DFT results

* LiBiS2 (R-3m): r2SCAN volume 21.4 Å³ per atom
* Cs2HfS3 (P21/m), -2.25% uniaxial strain along [001]: SevenNet-l3i5 (machine-learned potential) volume 30.2 Å³ per atom
* InAl2P2As (Imm2): PBEsol volume 22.7 Å³ per atom
* In4SbAs3 (P-43m), +2% biaxial strain in the (001) plane: MACE-MPA-0 (machine-learned potential) volume 31.7 Å³ per atom
* CuSbTe2 (R3m), at 2 GPa: PET-MAD-S 1.6 (machine-learned potential) (remark: doubtful: it relaxed to a cell whose proportions differ from the given one's by over 8%) volume 30.3 Å³ per atom
* Al4P2AsSb (Cm), +1.5% uniaxial strain along [010]: PBE volume 23.8 Å³ per atom
* NbSn2 (Fddd), +1.2% uniaxial strain along [001]: PBEsol volume 22.1 Å³ per atom; vs measured: unstrained NbSn2 (Fddd): volume 22.19 Å³/atom (diffraction)
* bcc Sb: SCAN volume 26.3 Å³ per atom; vs measured: Sb (R-3m): volume 30.20 Å³/atom (diffraction)
* LiInTi2O6 (R3): SevenNet-0 (machine-learned potential) volume 11.2 Å³ per atom
* ZrSi3C2Ge2 (P3m1): PBEsol volume 14.7 Å³ per atom
* Te3Cl2 (P2_1/c): SevenNet-l3i5+D3(BJ) (machine-learned potential) volume 29.7 Å³ per atom; vs measured: volume 30.26 Å³/atom (diffraction)
* Si7C (P-43m): Tersoff (force field) volume 17.0 Å³ per atom
* Ge3Si3N8 (Pm): PBE volume 11.6 Å³ per atom
* Pb7SnS4Se4 (Cmmm): PBEsol volume 26.8 Å³ per atom
* SiSn (P3m1): BLYP volume 29.7 Å³ per atom
* B20 CoSi (P2_13), +1% uniaxial strain along [001]: GFN1-xTB (tight binding) volume 11.5 Å³ per atom
* MnCoNiGe (F-43m): PBE volume 12.1 Å³ per atom
* InGaSc2N4 (P3m1): PBEsol volume 13.8 Å³ per atom
* hexagonal BN, -3% biaxial strain in the (0001) plane: r2SCAN+rVV10 volume 8.3 Å³ per atom; vs measured: unstrained BN (P63/mmc): volume 9.04 Å³/atom (diffraction)
* alpha-cristobalite SiO2 (P4_32_12): Tersoff (force field) volume 15.3 Å³ per atom; vs measured: volume 14.35 Å³/atom (diffraction)
* MoReS4 (R3m): rev-vdW-DF2 volume 17.7 Å³ per atom
* SnOS (P2_13), +1% uniaxial strain along [110]: LDA volume 15.3 Å³ per atom
* Ba2Mn3As2O2 (I-4m2), -3% uniaxial strain along [110]: PBEsol volume 17.9 Å³ per atom
* Zn5S3SeTe (Imm2), -0.5% biaxial strain in the (001) plane: r2SCAN volume 21.7 Å³ per atom
* In2AlAsSb2 (Imm2), +3.6% biaxial strain in the (100) plane: LDA volume 30.8 Å³ per atom
* Li2Co3F8 (R-3m): rev-vdW-DF2 volume 11.5 Å³ per atom
* Au4Cu2Pd3In3 (P3m1): r2SCAN volume 19.3 Å³ per atom
* MoSeTe (Pm), +0.8% biaxial strain in the (001) plane: vdW-DF-C09 volume 23.2 Å³ per atom
* LaIr5 (P6/mmm): PBEsol volume 17.5 Å³ per atom; vs measured: volume 17.63 Å³/atom (diffraction)
* In3GaSb4 (R3m): MACE-MPA-0 (machine-learned potential) volume 34.5 Å³ per atom
* NbWGeSi3 (Amm2), +2.4% biaxial strain in the (100) plane: PBE volume 15.3 Å³ per atom
* AlN (F-43m), -1.6% biaxial strain in the (110) plane: MEAM (force field) volume 10.3 Å³ per atom; vs measured: unstrained AlN (P63mc): volume 10.43 Å³/atom (diffraction)